First-principles data

cubic La3Tl [Pm-3m] (-1.2% biaxial strain in the (001) plane) was studied in MS2, where its calculated band gap Eg equals 0.00 eV. In experiments on unstrained La3Tl (L1_2, AuCu3 type, Pm-3m), the band gap is 0 eV (a metal, no gap). Within HSE06@PBE, monoclinic In2GeSiO7 [Cm] (-2% biaxial strain in the (010) plane) is found to have a calculated band gap Eg of 4.31 eV. Within GGA-PBE, tetragonal GeFe2O4 [I-42m] (remark: not the ground state) is found to have a calculated band gap Eg of 0.00 eV. As measured, GeFe2O4 (spinel, Fd-3m) has an optical gap of 2.3 eV (single crystal, approximate, optical absorption edge). rhombohedral YScInAlO6 [R3] was studied in HSE, where its calculated band gap Eg equals 5.29 eV. Within GGA-PBE, orthorhombic CuMnAs [Pmm2] (+1% biaxial strain in the (001) plane, other dimensions held) is found to have a calculated band gap Eg of 0.00 eV. orthorhombic AlB2N3 [Cmcm] (at 4 GPa) was studied in HSE06@PBE, where its calculated band gap Eg equals 4.09 eV. orthorhombic ordered NiGe0.5Si0.5 [Pmn21] (on the lattice of Pd2GeSi) was studied in DFT-LDA, where its calculated band gap Eg equals 0.00 eV. triclinic In2AlGaS6 [P1] was studied in GGA-PBEsol, where its calculated band gap Eg equals 1.39 eV. hexagonal Hf3Co3GeSi2 [P-6] (on the lattice of Ti3Co3GeSi2) was studied in GGA-PBE, where its calculated band gap Eg equals 0.00 eV. zinc-blende InP [F-43m] (+2.4% uniaxial strain along [001], other dimensions held) was studied in PBE0, where its calculated band gap Eg equals 1.81 eV. As measured, unstrained InP (F-43m) has a band gap of 1.35 eV (300 K). Within HSE06@PBE, orthorhombic SiO2 [Pnma] (at 8 GPa) is found to have a calculated band gap Eg of 7.96 eV. As measured, SiO2 (phase not stated) at ambient pressure has a band gap of 8.8 eV. Within GGA-PBEsol, trigonal ordered ZnSe0.5Te0.5 [P3m1] (+3% biaxial strain in the (0001) plane) is found to have a calculated band gap Eg of 0.47 eV. In the lab, unstrained ZnSe0.5Te0.5 (alloy, F-43m) shows a band gap of 2.3 eV. Within GGA-PBEsol, MnFe2Ni9 [Cmmm] (at 6 GPa) is found to have a calculated band gap Eg of 0.00 eV. Na3PS4 [P-421c] (at 3 GPa) was studied in HSE06@PBE, where its calculated band gap Eg equals 3.08 eV. Experiment gives Na3PS4 (P-421c) at ambient pressure a band gap of 4.05 eV (powder, UV-vis diffuse reflectance). HfO2 [Pca21] (+0.8% uniaxial strain along [010]) was studied in HSE06@PBE, where its calculated band gap Eg equals 6.29 eV. When unstrained HfO2 (phase not stated) is measured, the band gap is 5.8 eV (approximate). K2HF [P4/mmm] (+3% biaxial strain in the (110) plane) was studied in HSE, where its calculated band gap Eg equals 5.05 eV.